DFT results

V3CrRu4 [Im-3m] by SevenNet-l3i5 (machine-learned potential) (remark: doubtful: the cell and its end members may not have kept one structure) -> energy of mixing ΔE_mix (reference states: VRu and CrRu, both in space group Pm-3m) -11.35 meV per atom
vacancy-ordered double perovskite Cs2TeBr6 [Fm-3m] by DD-r2SCANH -> calculated width of the largest electronic gap close to EF 3.850 eV, calculated gap between the highest occupied and lowest unoccupied levels 3.850 eV; vs experiment: optical gap 1.9 eV (powder, absorption edge)
La2H5 [I41/amd], (110) surface plane, 7.8 Å film by GGA-PBEsol -> distance between the top and bottom atomic planes of the slab 6.089 angstrom, shortest interatomic distance 2.262 angstrom
HfPdAu2 [Pmmn] by r2SCAN+rVV10+SOC -> near-Fermi-level density of states (DOS, window half-width ≈ 0.4 eV) 0.384 states/eV per atom
Sc2ZrAl6 [P6/mmm], neutral Al-on-Sc antisite, 54-atom cell by r2SCAN+D3(BJ) -> near-Fermi-level density of states (DOS, window half-width ≈ 0.4 eV) 0.347 states/eV per atom
Ti3Ni2Si4 [C2/m] by GGA-PBEsol -> E_form -0.78 eV per atom
La2Au4Ag3, (001)-oriented film, about 7 Å thick (on the ordered crystal's own axes) by vdW-DF3-opt1 -> work function Φ 4.06 eV
Ga4Al3N5P2 [Cm], Si substituting for Ga (site 3 of 4), 1 in 8 by PET-OMat-S (machine-learned potential) -> substitutional energy -0.30 eV
TiBi [P4/nmm] by HSE06+D3(BJ) -> near-Fermi-level density of states (DOS, window half-width ≈ 0.2 eV) 0.492 states/eV per atom, average Fermi velocity 6.501 10⁵ m/s
TiRh4Al5 [P4/mmm], neutral aluminum vacancy (site 3 of 3), 40-atom cell, from the pure elements by MACE-MPA-0 (machine-learned potential) -> formation energy 2.70 eV
TaTiMoPt [I4/mmm] by HSE -> volume 16.1 Å³ per atom
NiCu4Ag2Zn [P4/mmm] by MACE-MPA-0 (machine-learned potential) -> volume 13.6 Å³ per atom